DFT results

Task: estimate the ωB97M-V//r2SCAN+rVV10 result for the reaction Mo(CO)6 → Mo(CO)5* + CO at a full inhibitor layer of 1,2,4-triazole (bound by triazole + OH* → C2H2N3* + H2O; 3.4 per nm²) on amorphous SiO₂ with 4.1 OH/nm² (supercell area of 1.45 nm²) (remark: not checked against measurements; one patch of a glass that a learned potential made; the slab has a lower form).
Answer: transition-state energy (relative to the separated reactants) 0.99 eV, activation barrier (from the adsorbed state) 1.64 eV, shift of the transition-state energy by the inhibitor (inhibited less uninhibited surface, each at its best site) 0.78 eV, reaction energy (from the separated reactants to the adsorbed products) 0.78 eV and reaction energy (from the separated reactants to the separated products) 0.95 eV

Task: estimate the r2SCAN meta-GGA result for an O atom (bonded to 2 In and 1 Zn; 3.15 Å from the defect) at an O vacancy holding two H (charge 0; as two H on metals; the missing O was bonded to 4 In; nearest metals In at 2.1 Å, In at 2.2 Å, In at 2.6 Å, In at 2.6 Å and In at 3.3 Å) in a-InGaZnO (In:Ga:Zn = 4:2:3) (remark: such values missed their lab check; a learned potential made the glass).
Answer: quadrupole coupling C_Q of ¹⁷O 4.79 MHz and field-gradient asymmetry η 0.69

Task: estimate the harmonic transition-state theory on optB88-vdW//rev-vdW-DF2 result for the reaction CNH2* → NH2* + C* on Co/Si-terminated CoSi(100) (remark: the same calculation in rev-vdW-DF2 missed its lab check on barriers).
Answer: log10 of the forward rate constant in s⁻¹ (200 °C) -0.7, log10 of the forward rate constant in s⁻¹ (300 °C) 1.6 and log10 of the forward rate constant in s⁻¹ (400 °C) 3.3

Task: estimate the LDA on r2SCAN+rVV10 geometries result for a slab model of the monoclinic HfO₂ (010) surface (P21/c, free-standing, 2 cation layers) (without adsorbed species) (remark: not checked against measurements; it may have no barrier to the lower form; only metastable).
Answer: surface energy (mean of both faces) 2.43 J/m2, energy relative to the bulk monoclinic (P21/c) phase 1997.8 meV per cation and magnitude of the difference between its faces' vacuum levels 0.01 eV

Task: estimate the r2SCAN+rVV10 result for Ruddlesden-Popper-type Ba₂TiO₄ ((001) film at +2% biaxial strain, space group Cmcm, the ideal Ruddlesden-Popper cell's axes a ≤ b) (remark: not checked against measurements).
Answer: lattice constant a 4.080 Å, lattice constant b 4.080 Å, lattice constant c 13.083 Å, volume per formula unit 108.91 Å³ and mean bond angle at the anions that join octahedra 174.6 degrees

Task: estimate the r2SCAN+rVV10 result for the band of the rock of CH3 bonded to Si (mixed with the antisymmetric Si-C stretch of CH3 bonded to Si; the 2nd highest in wavenumber of 3 such; 2 modes per cell) at the reacting site after the step N-H* + SiMe2(NMe2)2 → N-SiMe2(NMe2)* + HNMe2 on (0001) face of beta-Si₃N₄ carrying 6.0 NH₂ sites and 6.0 NH sites per nm² (simulation cell of 1.5 nm²) (remark: not checked against measurements; the product may have lower forms).
Answer: infrared intensity (per cell, field normal to the surface) 9.3 km/mol

Task: estimate the CCSD(T)//ωB97X-D3(BJ) result for the gas-phase dissociative ionization e⁻ + CH2OMe → CH3OCH⁺ + H + 2 e⁻ (parent molecule: methoxymethyl radical) (remark: not checked against measurements).
Answer: thermochemical threshold energy at 0 K 11.65 eV

Task: estimate the r2SCAN meta-GGA result for Ir [Fm-3m].
Answer: bulk modulus 377 GPa
In the lab, Ir (fcc, Fm-3m) shows a bulk modulus of 360 GPa (300 K, synchrotron powder XRD in diamond-anvil cell).

Task: estimate the r2SCAN+rVV10 result for a slab model of the monoclinic ZrO₂ (111) surface (P21/c, free-standing, 3 cation layers) (in-plane lattice constants optimized, areas taken before relaxation, unpassivated) (remark: not checked against measurements; the k-mesh can miss a band edge).
Answer: electron affinity (from the bulk band edge, mean of both faces) 3.09 eV

Task: estimate the HSE06 hybrid DFT result for Al at the Si position in zircon-type hafnium(IV) silicate (charge state 0, total spin 1/2, point group approx. Cs) (remark: a lower, rearranged state exists).
Answer: net spin on all the Al atoms -0.01 electrons, net spin on all the Hf atoms -0.02 electrons, net spin on all the O atoms 1.03 electrons and net spin on all the Si atoms 0.00 electrons

Task: estimate the HSE06 + a hydrogenic model with r2SCAN's band mass result for interstitial N in alpha-diarsenic triselenide (remark: a lower state may be missing; this method missed its lab check).
Answer: transition level above valence band (0/-1) 0.08 eV and transition level below conduction band (0/-1) 1.98 eV

Q: What does optB88-vdW//rev-vdW-DF2 give for the dissociation of Mo(HF)(NH)F₂* into Mo(NH)F₂* and HF* on Mo/N-terminated β-Mo₂N(001) (remark: this method puts whole depositions too far uphill)?
A: The reaction energy (each species adsorbed separately) is -0.36 eV.

Q: What does ωB97X-D3(BJ) give for the reactant complex of the gas-phase abstraction Ru(cymene)(chd) + H → Ru(cyclo[C(C(CH3)2)CHCHC(CH3)CHCH])(chd) + H2 (doublet; chd: 1,3-cyclohexadiene, cymene: p-cymene)?
A: The entropy at 298 K and 1 bar relative to the separated reactants is -97.0 J/(mol K), the Ru-H distance (additional bond between the two reactants) is 1.62 Å, the Ru-H Mayer bond order (additional bond between the two reactants) is 0.83, the total Hirshfeld charge on the first reactant's atoms is 0.10 e and the net spin population on the first reactant's atoms is 0.91.

Q: What does r2SCAN+rVV10 give for vacancy-compensated N-doped HfO₂ in the antipolar Pbca phase (anion sites 3.12% N, O sites 1.56% vacant) (Hf₃₂O₆₁N₂ supercell, zero stress) (remark: not checked against measurements)?
A: The energy relative to the polar Pca21 phase is -16.1 meV per formula unit.

Task: estimate the rev-vdW-DF2 result for the elementary step *RuCl₄ + *SiCl₃ → *RuCl₃ + *SiCl₄ on the Ru–Si-terminated RuSi(110) surface (CsCl structure) (remark: this method puts whole depositions too far uphill).
Answer: reaction energy (each species adsorbed separately) 1.10 eV

Q: What does HSE06 on r2SCAN geometries give for Rh on Si's site at the 30° Shockley partial in Si [Fd-3m] (Burgers vector 1/6⟨112⟩, line along ⟨110⟩, glide plane (111), core structure: glide set, with its core atoms paired along the line, one defect per 15.4 Å of line) (remark: the same calculation in r2SCAN missed its lab check)?
A: The binding energy to the dislocation (positive if they attract, Fermi level 0.16 eV above the valence band) is 0.22 eV and the binding energy to the dislocation (positive if they attract, Fermi level 1.11 eV above the valence band) is 1.11 eV.